HSEsol gives orthorhombic CdLi2GeS4 (Pmn2_1) a ΔE_f of -0.97 eV/atom. revPBE+D3 gives antiferroelectric orthorhombic lead hafnium oxide a ΔE_f of -2.49 eV/atom. Experimentally, GdC2 (I4/mmm) has a formation enthalpy of -25 kcal/mol (298 K). revPBE gives α-gadolinium dicarbide a ΔE_f of -0.17 eV/atom. In experiments on Ti4O7 (P-1), the formation enthalpy is -3404.5 kJ/mol (single crystal, 298.15 K, 3rd law equilibria). optB86b-vdW gives Ti4O7 (P-1) a ΔE_f of -3.18 eV/atom. OFR2 predicts that orthorhombic Al2Fe3Si4 (Cmcm) has a ΔE_f of -0.37 eV/atom. Measurements on Sc5Si3 (P63/mcm) find a formation enthalpy of -719.1 kJ/mol, or -0.9316 eV/atom (solute-solvent drop calorimetry at 1473 K). PBE0 gives hexagonal Sc5Si3 (P6_3/mcm) a ΔE_f of -0.83 eV/atom. Experiment gives InN (P63mc) a formation enthalpy of -17 kJ/mol. PET-OMat (a learned potential that was trained on PBE), at its own relaxed structure and not DFT's gives wurtzite indium mononitride (P6_3mc) a ΔE_f of 0.09 eV/atom. Measurements on MnSe2 (Pa-3) find a formation enthalpy of -180.5 kJ/mol (298 K). r2SCAN+rVV10 gives pyrite-type manganese diselenide (Pa-3) a ΔE_f of -0.64 eV/atom. Experimentally, CaMgSiO4 (Pnma) has a formation enthalpy of -2251 kJ/mol, or -3.3329 eV/atom (monticellite, 298 K). vdW-DF2 gives monticellite (CaMgSiO4) (Pnma) a ΔE_f of -3.25 eV/atom. r2SCAN, corrected for spin-orbit coupling gives RbBiGeS4 (P21/c) a ΔE_f of -0.71 eV/atom. PBE0 predicts that NaBa2Cu3S5 (C2/m) has a ΔE_f of -1.20 eV/atom. BEEF-vdW, with its ensemble's spread predicts that Heusler AlHfPd2 (Fm-3m) has a ΔE_f of -0.77 eV/atom. Measurements on V4O7 (P-1) find a formation enthalpy of -635 kcal/mol (298 K). r2SCAN+U gives V4O7 (P-1) a ΔE_f of -2.51 eV/atom. revPBE predicts that MnGeP2 (I-42d) has a ΔE_f of -0.12 eV/atom. PBEsol gives A15 IrV3 a ΔE_f of -0.50 eV/atom. When ZrI3 (phase not stated) is measured, the formation enthalpy is -397.48 kJ/mol (298 K). PBE predicts that orthorhombic zirconium(III) iodide (Pmmn) has a ΔE_f of -0.98 eV/atom. PBE0 predicts that orthorhombic Er2Ba3P4S16 (Pbcn) has a ΔE_f of -1.34 eV/atom. r2SCANh predicts that ScAg2 (I4/mmm) has a ΔE_f of -0.29 eV/atom. r2SCAN0 gives tetragonal lanthanum copper oxyselenide (P4/nmm) a ΔE_f of -2.38 eV/atom. Measurements on TaPd3 (I4/mmm) find a formation enthalpy of -144.4 kJ/mol (direct synthesis calorimetry at 1473 K). optB86b-vdW gives D022 TaPd3 (I4/mmm) a ΔE_f of -0.50 eV/atom. In experiments on Be4B (P4/nmm), the formation enthalpy is -18.8 kcal/mol (298 K). rev-vdW-DF2 predicts that Be4B (P4/nmm) has a ΔE_f of -0.03 eV/atom. In experiments on Rh3Th7 (P63mc), the formation enthalpy is -757.3 kJ/mol (hexagonal, 298 K). PET-MAD (a learned potential that was trained on r2SCAN), at its own relaxed structure and not DFT's predicts that hexagonal Rh3Th7 (P6_3mc) has a ΔE_f of -0.68 eV/atom. When TiH2 (Fm-3m) is measured, the formation enthalpy is -130.3 kJ/mol, or -0.4502 eV/atom (reaction calorimetry with H2 gas at 323 K). HSE06+D3 gives delta-TiH2 (Fm-3m) a ΔE_f of -0.59 eV/atom. vdW-DF2 gives HoB2 (P6/mmm) a ΔE_f of -0.49 eV/atom.